DFT results

## C$_{7}$H$_{10}$O$_{5}$ (P1)
r2SCAN+rVV10 results
remark: doubtful
volume per atom: 8.3 A^3/atom
expt.: volume = 8.71 Å³/atom (100 K, diffraction)